Calculated properties

compound; symmetry; case; method; remark; result; lab value
Ca3Ir2B; C2/c; (100) surface, 13.4 Å film; MACE-MPA-0 (machine-learned potential); -; γ_surf 0.90 J/m^2; -
Ti5Ge2Sb; I4/mcm; neutral Sb vacancy, vs. pure elements, 32 atoms/cell; LDA; doubtful: it includes the strain energy of another functional's geometry; formation energy 5.49 eV; -
LaSF; P6_3/mmc; neutral S vacancy, cell size N_atoms = 24; DD-r2SCANH; -; "theoretical widest gap in the density of states around E_F 2.658 eV; theoretical HOMO-LUMO energy gap ΔE_HL 0.000 eV"; undoped LaSF (P4/nmm): band gap = 2.71 eV (powder, diffuse reflectance)
CdSn3O4; P2_1/m; -; rVV10; -; "theoretical widest gap in the density of states around E_F 0.322 eV; theoretical HOMO-LUMO energy gap ΔE_HL 0.322 eV"; -
Ni2Pd4Ge3; Amm2; -; PBEsol; -; "near-Fermi-level density of states (DOS, window half-width ≈ 0.4 eV) 0.406 states/eV per atom; ΔE_mix vs. P-62m Pd2Ge and P-62m Ni2Ge 76.88 meV per atom"; -
Fe5Ni; C2/m; (010)-oriented surface, 14.6 Å thick layer; HSE06; "not the ground state; doubtful"; WF 3.66 eV; -
AgCu3Au4Sn4; C2/m; (010)-oriented surface, 13.1 Å thick layer; MACE-MPA-0 (machine-learned potential); -; γ_surf 0.49 J/m^2; -
PtSi3As2; P1; Au substituting for Pt (site 2 of 2), 1 in 6; optB88-vdW; doubtful: it includes the strain energy of another functional's geometry; ΔE_sub 1.96 eV; -
Mg2Sc2Ag3; R-3m; (0001)-oriented surface, 7.1 Å thick layer; HSE06; -; near-Fermi-level density of states (DOS, window half-width ≈ 0.2 eV) 0.585 states/eV per atom; -
Ti5Mo5Ge3Si3; Cm; Zr substitutional on Ti (next to 2 Ge, 2 Mo, 3 Si and 4 Ti), on 1 of 10 sublattice sites; HSE06; -; near-Fermi-level density of states (DOS, window half-width ≈ 0.4 eV) 0.400 states/eV per atom; -
Ga4AlN3P2; C2; (100) surface, 15.4 Å film; PBEsol; -; ionisation energy 5.41 eV; -
Zr3Pt2AuAl3; P31m; -; HISS; -; near-Fermi-level density of states (DOS, window half-width ≈ 0.4 eV) 0.360 states/eV per atom; -
TiCu3Al2; P63/mmc; Si substituting for Al, 1 in 12; SevenNet-0 (machine-learned potential); -; ΔE_sub -0.03 eV; -
MgNiPd3Ag4; Imm2; -; r2SCAN; doubtful: a missing or small moment may come from starting with too little spin, or none; near-Fermi-level density of states (DOS, window half-width ≈ 0.4 eV) 0.667 states/eV per atom; -
Ca4BiTe2Br; I4/mmm; -; HISS+SOC; doubtful; orientationally averaged effective hole mass (harmonic average) 0.464 m₀; -
thortveitite-type In2Ge2O7; C2/m; Cr substituting for Ge, 1 in 8; r2SCAN+rVV10; -; ΔE_sub -0.60 eV; -
Mn3Au4; I4/mmm; (110)-oriented surface, 7.0 Å thick layer; PBEsol; not the ground state; WF 4.79 eV; -
La2Ni7; R-3m; -; MACE-MPA-0 (machine-learned potential); -; heat of formation -0.31 eV per atom; La2Ni7 (P63/mmc): formation enthalpy = -216 kJ/mol
KNaTeBr6; P312; (11-20)-oriented surface, 14.7 Å thick layer; HISS; -; EA 4.63 eV; -
Ta4SnC2P; -; (11-20) film, ca. 8 Å thick, in the ordered crystal's own setting; HSE06; -; near-Fermi-level density of states (DOS, window half-width ≈ 0.2 eV) 0.378 states/eV per atom; -
ZrPt6Ag; P4/mmm; -; PBEsol; -; "near-Fermi-level density of states (DOS, window half-width ≈ 0.4 eV) 0.767 states/eV per atom; shear modulus (VRH average) 87.19 GPa; Hill-averaged Young's modulus 233.5 GPa; elastic constant C11 326.1 GPa; elastic constant C12 200.7 GPa; elastic constant C13 199.8 GPa"; -
ordered PbSe0.5Te0.5; Pmn2_1; (100)-oriented surface, 4.5 Å thick layer; TM; doubtful: it includes the strain energy of another functional's geometry; γ_surf 0.29 J/m^2; -
Hf3S4Se2; P31m; sheet, 4 layers; vdW-DF3-opt2; doubtful; ionisation energy 6.02 eV; -
TiNbC; R3m; (11-20)-oriented surface, 7.7 Å thick layer; optPBE-vdW; -; WF 3.57 eV; -